HSE06 gives rhombohedral MgTiN2 (R-3m) (+1% biaxial strain in the (0001) plane) a cell volume per atom of 10 A^3/atom.
PET-OMat-S (machine-learned potential) predicts that tetragonal LaPt4Zn2 (I4/mmm) has a cell volume per atom of 18 A^3/atom.
PBEsol gives tetragonal CdBe4Te5 (I-4m2) a cell volume per atom of 24 A^3/atom.
SG4 gives cubic TiSe (Pm-3m) a cell volume per atom of 16 A^3/atom. When TiSe (P63/mmc) is measured, the volume is 17.06 Å³/atom (diffraction).